1. CdPbSb4Sn2 [I-4]: DFT-PBEsol atomic volume 37.2 Å^3/atom
2. KO2Tl [P-3m1]: DFT (LDA) atomic volume 15.4 Å^3/atom
3. Y3Cu2Ag [P4/mmm]: r2SCAN+D3(BJ)+SOC atomic volume 21.3 Å^3/atom
4. AgCo4 [Immm]: DFT-PBEsol atomic volume 11.8 Å^3/atom
5. Si2N2O [Cmc21], -1.6% biaxial strain in the (100) plane: PET-MAD-S 1.6 (machine-learned potential) atomic volume 11.6 Å^3/atom [experimental value: unstrained Si2N2O (Cmc21): volume 11.76 Å³/atom (diffraction)]
6. CdI2-type stannic selenide, external pressure of 4 GPa: r2SCAN+D3(BJ) atomic volume 23.8 Å^3/atom [experimental value: SnSe2 (P-3m1) at ambient pressure: volume 25.64 Å³/atom (diffraction)]
7. Hf2S2Se4Ti [C2/m]: optPBE-vdW atomic volume 24.2 Å^3/atom
8. Cu2InSn3 [P-6m2]: DFT (LDA) atomic volume 20.7 Å^3/atom
9. HfNNb2 [P4/nmm]: DFT-r2SCAN atomic volume 15.1 Å^3/atom
10. PS [C2/c], external pressure of 1 GPa: DFT (LDA) atomic volume 19.6 Å^3/atom [experimental value: PS (C2/c) at ambient pressure: volume 23.57 Å³/atom (diffraction)]
11. HfSeH2 [R3m], -0.75% biaxial strain in the (0001) plane: rev-vdW-DF2 atomic volume 11.6 Å^3/atom
12. GeMgO4Sn2 [I4mm]: rVV10 atomic volume 17.1 Å^3/atom
13. KLa2NbO6 [C2/m], under biaxial strain of -2% in the (001) plane: DFT-PBEsol atomic volume 15.1 Å^3/atom
14. AuNi5Sn6 [R-3], external pressure of 4 GPa: DFT-PBEsol atomic volume 17.1 Å^3/atom
15. Ca2Si [Fm-3m]: DFT-HSE06 atomic volume 30.8 Å^3/atom
16. Ga2PSb [R3m], under biaxial strain of -1.2% in the (0001) plane: revPBE0+SOC atomic volume 24.3 Å^3/atom